## spinel cadmium gallium oxide (Fd-3m, no. 227)
evGW0 from PBE results
lowest direct quasiparticle bandgap at the evGW₀ level: 3.93 eV
measured: band gap 3.5 eV (powder, diffuse reflectance)